Computed values

1. AlGaSb2 (Cm), uniaxial [001] strain of -0.8%: PBE theoretical band-gap energy 0.36 eV
2. Pb2TiSnO6 (Pmm2): SevenNet-l3i5 (machine-learned potential) lowest zone-centre optic mode frequency (negative when imaginary) -65.40 cm^-1
3. MoSe6Sn2 (C2/m), in the unit cell of MoSn2S6: rev-vdW-DF2 mean distance to the closest neighbouring atom 2.589 Å, ⟨d⟩ from the Se site to its 3 NNs 2.641 Å
4. CCrNW (P3m1): SevenNet-l3i5 (machine-learned potential) (remark: without LO-TO splitting) highest phonon wavenumber at q = 0 (without LO–TO splitting) 881 cm^-1
5. HgS2Zn (P3m1): Stillinger-Weber (force field) compression modulus 87 GPa
6. SnSi6Ge7 (C2): r2SCAN (remark: doubtful: it includes the strain energy of another functional's geometry) ΔEf 0.03 eV atom⁻¹
7. PbSi2 (C2/m): PBE ⟨d⟩ from the Pb site to its 4 NNs 2.761 Å
8. AgNiP (Pnma): PET-OMat-S (machine-learned potential) (remark: without LO-TO splitting) highest phonon wavenumber at q = 0 (without LO–TO splitting) 319 cm^-1
9. InSbSe2Te (R3m): PET-MAD-S 1.6+D3(BJ) (machine-learned potential) Hill-averaged shear modulus GH 16.70 GPa, E_Hill 43.61 GPa, elastic stiffness constant C11 76.20 GPa, elastic stiffness constant C12 34.77 GPa, elastic stiffness constant C13 21.43 GPa, elastic stiffness constant C33 45.28 GPa
10. Na2O4S-V, (001) biaxial strain, ε = +1.5%: WC (remark: doubtful) hole conductivity effective mass (directional harmonic mean) 5.804 m_e
11. Ni (Fm-3m), FM: PBE average volume per atom 10.9 Å³ per atom [measured: Ni (Fm-3m): volume = 10.94 Å³/atom (diffraction)]
12. AlCr4S8 (F-43m): PET-OMat-S (machine-learned potential) lowest zone-centre optic mode frequency (negative when imaginary) 144.0 cm^-1
13. KSnH3 (Pm-3m): PBEsol (remark: without LO-TO splitting) highest phonon wavenumber at q = 0 (without LO–TO splitting) 555 cm^-1
14. Ca2BiTaO6 (P21/c), at 4 GPa: PBEsol a-axis length 8.527 Å, b-axis length 5.391 Å, c-axis lattice parameter 5.784 Å, density 7.070 g/cm³, mean distance to the closest neighbouring atom 2.088 Å, d_min(Bi–first shell) 2.218 Å
15. matlockite (ClFPb), uniaxial [001] strain of -3%: PET-OMAD-S (machine-learned potential) average volume per atom 19.7 Å³ per atom [measured: unstrained ClFPb (P4/nmm): volume = 20.31 Å³/atom (diffraction)]
16. Nb (Im-3m): PBEsol (remark: doubtful) polycrystalline transverse sound velocity 1.941 km s⁻¹, Debye temperature from elastic constants 252.6 K [measured: transverse speed of sound = 2100 m/s (bcc), Debye temperature = 277 K (from elastic constants, T to 0 K)]